First-principles data

When a two-dimensional crystal of ordered W0.75Mo0.25Se2 (on the lattice of W3MoS8) is calculated with HSE06@PBE, the theoretical energy gap is 1.88 eV. When La2ScAlO6 (space group P4/mmm) is calculated with PET-OMAD-S (machine-learned potential), the V/N is 12.2 Å³/atom. When ordered In0.5Al0.5As0.5Sb0.5 (space group Pmm2) (+1% biaxial strain in the (001) plane) is calculated with PBE+D4 (remark: without LO-TO splitting), the highest optical phonon frequency at Γ is 322 cm^-1. We ran r2SCAN+D3(BJ) on ordered In0.5Ga0.25Al0.25P (space group P3m1) (remark: doubtful: it includes the strain energy of another functional's geometry) and found that its enthalpy of formation is -0.44 eV atom⁻¹. When a two-dimensional crystal of BiSbSTe2 (+3% biaxial strain in its plane) is calculated with HSE06@PBE, the theoretical energy gap is 0.98 eV. We ran PBE+D4 on Cd6SSe5 (space group P3m1) and found that its V/N is 28.5 Å³/atom. We ran r²SCAN on MgFBr (space group P63/mmc) (-1.2% uniaxial strain along [1-100]) and found that its length of lattice vector a is 4.592 Å, its c-axis lattice parameter is 7.445 Å, its density is 2.974 g/cm3, its mean nearest-neighbour distance is 2.125 Å, its smallest first-neighbour distance of magnesium is 1.862 Å and its distance from magnesium to the furthest atom in its first coordination sphere is 1.862 Å. When ordered Zr0.5Ti0.5WSi2 (space group Pm) is calculated with MACE-MPA-0 (machine-learned potential) (remark: doubtful: it relaxed to a cell whose proportions differ from the given one's by over 8%), the lowest zone-centre optic mode frequency (negative when imaginary) is 63.49 cm^-1. We ran PBE0 on anatase titanium(IV) oxide (space group I41/amd) (+1% biaxial strain in the (001) plane) and found that its theoretical energy gap is 4.26 eV. In the lab, unstrained TiO2 (anatase, I41/amd) shows a band gap of 3.2 eV. When RbNiBO3 (space group P212121) is calculated with PBE+U, the enthalpy of formation is -2.11 eV atom⁻¹. We ran GGA-PBE on Mg3Ti2O7 (space group Cmc21) (+2.4% biaxial strain in the (001) plane) and found that its theoretical energy gap is 2.92 eV. When ordered In0.25Ga0.25Al0.5N (space group Pm) (+2% biaxial strain in the (001) plane) is calculated with WC, the average electron effective mass is 0.19 m0.